First-principles data

## beta-silver aluminum oxide
r²SCAN results
computed band gap: 1.28 eV
experimental value: band gap 2.83 eV

## copper germanium selenide (C2)
GGA-PBE results
volume: 22.7 Å³/atom
experimental value: Cu2GeSe3 (Cc): volume 21.48 Å³/atom (293 K, diffraction)